formula; symmetry; case; functional; remark; result; measured
SnHfO₃; -; nanosheet; HSE06@PBE; -; computed lowest direct bandgap 5.000 eV; -
Ba2ZrTiO6; P4/mmm; at 12 GPa; PBEsol; doubtful; electron effective mass 0.62 m0; -
monoclinic Ge₂Sb₂Te₅; Cm, no. 8; (001) biaxial strain, ε = -2%; PBE; -; "maximum distance from Sb to its first-shell neighbors 3.324 Å; strain component in the direction normal to (001) 0.888 %"; -
SnGe2WO8; Cmm2; -; PBEsol; -; "unit-cell edge length a 6.465 Å; b 6.466 Å; c-axis length 6.219 Å; calculated density 7.355 g cm⁻³; average nearest-neighbor distance 1.955 Å"; -
beta-HgS; F4̄3m, no. 216; at the lattice parameters of CdS; r2SCAN+rVV10; -; "G_VRH 11.45 GPa; VRH Young's modulus 32.56 GPa; elastic modulus C11 76.74 GPa; elastic modulus C12 65.18 GPa; elastic modulus C44 18.06 GPa; isotropic Poisson ratio (VRH) 0.421"; "unstrained HgS (cubic, F-43m): C11 81.3 GPa; unstrained HgS (β, F-43m): C12 62.2 GPa (300 K), C44 26.4 GPa (300 K)"
cubic FeAl; Pm3̄m, no. 221; (001) biaxial strain, ε = -2%; PBEsol; -; "density of electronic states g(E) within roughly 0.2 eV on either side of the Fermi level 1.112 states/eV per atom; avg. Fermi velocity vF 3.016 10⁵ m/s; spin polarization near the Fermi level -76.33 %; maximum site-projected spin moment 0.754 Bohr magnetons"; unstrained FeAl (Pm-3m): ordered moment 0 μB (for Fe)
tetragonal NaMgAs; P4/nmm, no. 129; -; SevenNet-0+D3(BJ) (machine-learned potential); without LO-TO splitting; maximum zone-center phonon frequency (no LO-TO splitting) 287 cm^-1; -
HfSnS₂Se₂; -; nanosheet; r2SCAN; -; "average nearest-neighbor distance 2.590 Å; thickness d from the bottommost to the topmost atom 3.183 Å; unit-cell edge length a 3.721 Å; b 6.521 Å; avg. NN distance at the Hf site (6 neighbors) 2.622 Å"; -
wurtzite CuCl; P63mc; +3% biaxial strain in the (0001) plane; PBEsol; -; minimum optical phonon frequency ω_min at the Γ point (imaginary modes negative) 29.22 cm^-1; -
orthorhombic Ba₃Ti₂ZrO₉; Cmmm, no. 65; -; RPBE; -; atomic volume 14.1 Å³ per atom; -
trigonal ordered Na₀.₅Li₂.₅Bi; P3m1, no. 156; -; GW (G0W0@PBE); -; computed lowest direct bandgap 1.138 eV; -
half-Heusler DyPtBi; -; (001) biaxial strain, ε = -2.25%; PBE; -; average in-plane stress (tensile positive) -3.136 GPa; -
monoclinic Hf₃ZrTi₂N₆; Pm, no. 6; +1.5% (001) biaxial strain, out-of-plane dimension fixed; PET-OMAD-S (machine-learned potential); -; "energy relative to the unstrained structure 7.942 meV/atom; average in-plane stress (tensile positive) 7.636 GPa"; -
trigonal W₂N; P3̄1m, no. 162; at the lattice parameters of Nb₂N; LDA; -; density of electronic states g(E) within roughly 0.2 eV on either side of the Fermi level 0.583 states/eV per atom; -
orthorhombic PbPdO₂; Imma, no. 74; ε_[001] = -0.75%, uniaxial; PBE; doubtful; density of electronic states g(E) within roughly 0.2 eV on either side of the Fermi level 0.061 states/eV per atom; -
orthorhombic AlAgCu; Imma, no. 74; at the lattice parameters of MgAgCu; LDA; -; density of electronic states g(E) within roughly 0.2 eV on either side of the Fermi level 0.302 states/eV per atom; -
orthorhombic TiNb₇N₈; Pmmm, no. 47; -; PBEsol; -; "unit-cell edge length a 3.081 Å; b 6.179 Å; c-axis length 8.701 Å; calculated density 8.123 g cm⁻³; average nearest-neighbor distance 2.158 Å"; -
hcp Cu; -; (0001) biaxial strain, ε = -1%; PBEsol; -; computed band-gap energy 0.00 eV; unstrained Cu (Fm-3m): band gap 0 eV (a metal, no gap)
LaLuIn2O6; R32; on the lattice of LaBiIn2O6; PBEsol; without LO-TO splitting; maximum zone-center phonon frequency (no LO-TO splitting) 594 cm^-1; -
orthorhombic HfTeO₄; Cmmm, no. 65; -; SevenNet-l3i5 (machine-learned potential); without LO-TO splitting; maximum zone-center phonon frequency (no LO-TO splitting) 650 cm^-1; -
monoclinic InAlO₃; Cm, no. 8; (010) biaxial strain, ε = -1%; PBE; -; atomic volume 11.4 Å³ per atom; -
orthorhombic Ca₄ZrCr₃O₁₂; Cmmm, no. 65; -; r2SCAN; -; net spin moment 0.30 μB per atom; -
Ge2CO6; C2; -0.8% biaxial strain in the (001) plane; SevenNet-l3i5+D3(BJ) (machine-learned potential); -; atomic volume 11.2 Å³ per atom; -
trigonal CdSiSb₂; P3m1, no. 156; -; PBE; -; "density of electronic states g(E) within roughly 0.2 eV on either side of the Fermi level 0.427 states/eV per atom; avg. Fermi velocity vF 4.135 10⁵ m/s"; -
trigonal ordered Hg₀.₂₅Zn₀.₇₅Se; P3m1, no. 156; -; PET-OMat-S+D3(BJ) (machine-learned potential); -; K0 57 GPa; -
tetragonal InGa₂N₃; I4̄m2, no. 119; ε_[001] = +2%, uniaxial; PBE+D3(BJ); -; computed band-gap energy 0.51 eV; -
GdIrSi3; I4mm; -; PBEsol; -; atomic volume 17.0 Å³ per atom; -
hexagonal KCa₄AsO₃; P6̄m2, no. 187; (101̄0) biaxial strain, ε = -2%; PBE; -; electron effective mass 0.40 m0; -
CsCl-type FeCo; -; -; PBEsol; -; net spin moment 2.25 μB per atom; saturation moment per atom 2.42 μB (magnetization)
monoclinic RuCo₃Si₈; C2/m, no. 12; P = 4.5 GPa; GFN1-xTB (tight binding); -; atomic volume 14.0 Å³ per atom; -
In2Ga3AlP6; P3m1; -; GFN1-xTB (tight binding); -; K0 71 GPa; -
AlN; P-6m2; -; PW91; doubtful: it includes the strain energy of another functional's geometry; relative energy (rocksalt phase = 0) 655.4 meV/atom; -